First-principles data

Task: estimate the HSE06+D3 result for altaite (lead(II) telluride).
Answer: V/N 32.7 Å³/atom
In the lab, it shows a volume of 33.90 Å³/atom (diffraction).

Q: What does r²SCAN0 give for Tl4CdI6 in P4/mnc?
A: The ΔH_f is -0.83 eV/atom.